formula	symmetry	case	method	calculated smallest direct gap [eV]	experiment
CuNbO3	C2/m	-	HSE	2.422	smallest direct gap 2.09 eV (powder, diffuse reflectance)
Si3Ge2Sn	I-4m2	at 1 GPa	HSE12s	0.711	-
Al3PAsSb	C222	uniaxial strain ∥ [010]: -2%	evGW0@r2SCAN	1.797	-
h-BN	P63/mmc	+3.6% uniaxial strain along [1-100]	DFT-LDA	4.274	BN (hexagonal (layered), P63/mmc): smallest direct gap 6.42 eV (film, 300 K, photocurrent excitation spectroscopy)
Mg2HgZn3Te6	P3m1	-	r²SCAN	1.022	-
hafnium disulfide (HfS2)	R-3m	-	GW (G0W0@r2SCAN)	3.366	-
InAlN2	Pmc21	-2.4% biaxial strain in (010), no Poisson relaxation	r²SCAN	1.993	Al0.5In0.5N (alloy, wurtzite, P63mc): optical gap 2.56 eV (film, sputtered on sapphire, degenerate n-type 10^20-10^21 cm-3, Burstein-Moss shifted)
In3Al2P3As2	Imm2	-2% equibiaxial strain in (001)	WC	0.785	-
V2O5	P-1	-	DD-r2SCANH	3.878	V2O5 (Pmmn): smallest direct gap 2.3 eV (powder, diffuse reflectance)
Cs2PbF2Cl2	I4/mmm	-	HSE	4.447	-
zinc silicate phase III	-	-0.5% equibiaxial strain in (010)	DD-PBE0	6.304	unstrained Zn2SiO4 (willemite, R-3): band gap 5.4 eV
CN	Pnnm	-4.5% biaxial strain in the (010) plane	r²SCAN	5.300	-